| Compound | Symmetry | Case | Theory | Mean atomic volume [Å³/atom] | experimental value |
|---|---|---|---|---|---|
| PbSc2ZrO6 | R32 | - | DFT-PBEsol | 12.7 | - |
| ordered InTe0.5Se0.5 | Cm | ε_[100] = -1.6%, uniaxial | MACE-MPA-0+D3(BJ) (machine-learned potential) | 32.4 | - |
| MgCdSiGeO6 | R3 | +2.25% biaxial strain in the (0001) plane | DFT-PBE | 10.7 | - |
| beta-CsCl | - | under 2 GPa pressure | PET-OMat-S (machine-learned potential) | 39.3 | CsCl (Fm-3m) at ambient pressure: volume = 43.24 Å³/atom (diffraction) |
| Cr2 Sn3 Sr1 | P21212 | - | DFT-PBE | 25.0 | - |
| Al1 B1 N1 Sb1 | P3m1 | - | SevenNet-0 (machine-learned potential) | 14.0 | - |
| C2 Mo1 Si1 | P3m1 | - | DFT-PBEsol | 11.5 | - |
| bromargyrite (AgBr) | - | under 1.5 GPa pressure | DFT-PBEsol | 22.4 | AgBr (Fm-3m) at ambient pressure: volume = 24.04 Å³/atom (diffraction) |
| ordered In0.75Ga0.25As | R3m | under biaxial strain of +0.8% in the (0001) plane | DFT-r2SCAN | 27.4 | - |
| Mn2PtNi9 | P4/mmm | - | DFT-PBEsol | 11.1 | - |
| Al5 As6 Ga1 | Pmm2 | under biaxial strain of +3% in the (001) plane | DFT-PBE | 24.3 | - |
| Hf3GeO8 | P2/m | at 3 GPa | LAK | 11.7 | - |
| Ni2 Ta1 | I4/mmm | - | DFT-r2SCAN | 12.9 | volume = 13.23 Å³/atom (diffraction) |
| Cu2 Ni1 S8 Ti3 | R-3m | under biaxial strain of +1.6% in the (0001) plane | DFT-PBE | 18.0 | - |
| ordered NaTa0.5Nb0.5O3 | R-3 | - | MACE-MPA-0 (machine-learned potential) | 12.3 | - |
| L10 TiGa | - | under biaxial strain of +2.4% in the (001) plane | DFT-PBE | 16.1 | - |
| Hf2WMo3N6 | P3m1 | at 6 GPa | MACE-MPA-0 (machine-learned potential) | 10.5 | - |
| ordered NiGe0.25Si0.75 | R3 | under biaxial strain of -0.5% in the (0001) plane | MACE-MPA-0 (machine-learned potential) | 11.6 | - |
| O5 Ta1 V1 | Cmcm | under 2 GPa pressure | PET-OMAD-S (machine-learned potential) | 15.3 | O5 Ta1 V1 (Pnma) at ambient pressure: volume = 16.19 Å³/atom (diffraction) |
| Ta1 Te4 | P4/mcc | - | DFT-PBEsol | 28.8 | Ta1 Te4 (P4cc): volume = 28.89 Å³/atom (diffraction) |
| ordered W0.5Mo0.5S2 | Pm | - | PBE+D3(BJ) | 17.3 | - |
| Cl1 Na1 | - | - | PBE+D3(BJ) | 21.8 | volume = 22.43 Å³/atom (diffraction) |
| ordered K1.5Na0.5CrO4 | P-3m1 | ε_[0001] = -1%, uniaxial | DFT (LDA) | 14.4 | unstrained K1.5Na0.5CrO4 (P-3m1): volume = 15.96 Å³/atom (diffraction) |
| zinc-blende HgO | - | - | DFT (LDA) | 17.1 | HgO (Imm2): volume = 16.13 Å³/atom (diffraction) |
| Mn1 Mo1 Pb2 Sn2 | C222 | - | DFT-PBE | 22.2 | - |
| ordered Ba0.5Sr0.5O | R-3m | R-3m-ordered | SevenNet-0 (machine-learned potential) | 19.8 | - |
| RuCuZn4 | P6/mmm | - | DFT-PBE | 13.8 | - |
| Au1 Ni1 Si4 | P4/mmm | - | PET-OMat-S (machine-learned potential) | 16.0 | - |
| cubic LaAlO3 | Pm-3m | +1.5% uniaxial strain along [110] | PBE+D4 | 10.9 | unstrained LaAlO3 (Pm-3m): volume = 11.11 Å³/atom (diffraction) |
| Fe1 Ru1 | P4/nmm | under biaxial strain of +1.5% in the (001) plane | MACE-MPA-0 (machine-learned potential) | 12.9 | - |
| Al1 N2 Y1 | I41/amd | - | DFT-PBE | 12.0 | - |
| α-GeTe | R3m | - | vdW-DF-cx | 27.7 | GeTe (Fm-3m): volume = 27.16 Å³/atom (diffraction) |